Simulation summary

At the DFT (r2SCAN) level, Co4PtMn3 [R3m] (remark: doubtful) shows an energy of formation of 0.02 eV/atom.

According to PET-OMAD-S (machine-learned potential), Ta4Nb3W [P4/mmm] has an energy of formation of -0.02 eV/atom.

At the DFT (r2SCAN) level, orthorhombic La2LiAuIn4 [Amm2, #38] shows an energy of formation of -0.60 eV/atom.

At the hybrid DFT (HSE06) level, orthorhombic RuNi3Cu4 [Cmm2, #35] (remark: doubtful) shows an energy of formation of 0.08 eV/atom.

According to DFT (PBEsol), monoclinic ordered Mg0.5Cd0.125Hg0.125Zn0.25Se [Pm, #6] has an energy of formation of -0.85 eV/atom.

At the MACE-MPA-0 (machine-learned potential) level, monoclinic SrGaP2O8 [C2/m, #12] shows an energy of formation of -2.44 eV/atom.

At the RPA@r2SCAN level, trigonal NbMoSi2C4 [P3m1, #156] shows an energy of formation of 0.24 eV/atom.

According to SevenNet-0 (machine-learned potential), tetragonal MgRuCo2C [P4/mmm, #123] has an energy of formation of -0.08 eV/atom.

At the DFT (r2SCAN) level, Sr3Hf2Se7 [I4/mmm] shows an energy of formation of -1.81 eV/atom.

According to DFT (r2SCAN), orthorhombic SrCaGeO4 [Cmcm, #63] has an energy of formation of -2.71 eV/atom.

According to hybrid DFT (HSE06), tetragonal Ni5SnP [P4/mmm, #123] has an energy of formation of -0.40 eV/atom.

At the BEEF-vdW level, TaSeS [Pm] (remark: doubtful: it includes the strain energy of another functional's geometry) shows an energy of formation of -0.91 eV/atom.

At the hybrid DFT (HSE06) level, tetragonal Pb2HFBr2 [P-4m2, #115] shows an energy of formation of -1.02 eV/atom.

At the optPBE-vdW level, trigonal ZrTiSnS6 [P3m1, #156] (remark: doubtful: it includes the strain energy of another functional's geometry) shows an energy of formation of -1.21 eV/atom.

According to PET-OMat-S (machine-learned potential), trigonal Ta2WS4Te2 [P3m1, #156] (remark: doubtful: it includes the strain energy of another functional's geometry) has an energy of formation of -0.71 eV/atom.

When TiSi2 (Fddd) is measured, the formation enthalpy is -160 kJ/mol (mass spectrometry). At the RPA@r2SCAN level, TiSi2 [P6422] shows an energy of formation of -0.45 eV/atom.

At the LAK level, tetragonal MgRuNi2C [P4/mmm, #123] (remark: doubtful: it includes the strain energy of another functional's geometry) shows an energy of formation of -0.08 eV/atom.

According to DFT-LDA, SrFeCr2O8 [P-3m1] (remark: doubtful: it includes the strain energy of another functional's geometry) has an energy of formation of -2.31 eV/atom.

In the lab, SiC (P63mc) shows a formation enthalpy of -66.6 kJ/mol (4H). According to DFT (PBEsol), 4H-SiC (started as P63mc) has an energy of formation of -0.27 eV/atom.

According to PET-OMAD-S (machine-learned potential), tetragonal Li3MgTl4 [P-4m2, #115] has an energy of formation of -0.13 eV/atom.

According to DFT (r2SCAN), tetragonal Ba2Ca2AsBiS [I4mm, #107] has an energy of formation of -1.55 eV/atom.

At the MACE-MPA-0 (machine-learned potential) level, trigonal K2CuCoH6 [P-3m1, #164] shows an energy of formation of -0.25 eV/atom.

At the DFT (r2SCAN) level, tetragonal CuYS2 [P-4m2, #115] shows an energy of formation of -1.41 eV/atom.

According to DFT (PBEsol), cubic Rb2HgF6 [Fm-3m, #225] has an energy of formation of -1.78 eV/atom.

According to MACE-MPA-0 (machine-learned potential), rhombohedral HfSnSi4CGe5 [R3, #146] (remark: doubtful: it relaxed to a cell whose proportions differ from the given one's by over 8%) has an energy of formation of 0.26 eV/atom.

According to MACE-MPA-0 (machine-learned potential), tetragonal Rb2CdGeTe4 [I-42m, #121] has an energy of formation of -0.61 eV/atom.

At the BEEF-vdW level, orthorhombic RuPt [Pmma, #51] shows an energy of formation of 0.11 eV/atom.

At the DFT (r2SCAN) level, AgGeSeF [P4/nmm] shows an energy of formation of -0.72 eV/atom.

According to DFT (r2SCAN), rhombohedral CsYCl2Br2 [R3m, #160] has an energy of formation of -2.31 eV/atom.

At the hybrid DFT (HSE06) level, rhombohedral CdLa2MnO6 [R-3, #148] shows an energy of formation of -2.53 eV/atom.

At the AM05 level, monoclinic Sr4SbAsBr2 [P21/m, #11] (remark: doubtful: it includes the strain energy of another functional's geometry) shows an energy of formation of -1.64 eV/atom.

At the LAK level, hexagonal CsHgNO3Cl2 [P63/mmc, #194] (remark: doubtful: it includes the strain energy of another functional's geometry) shows an energy of formation of -0.98 eV/atom.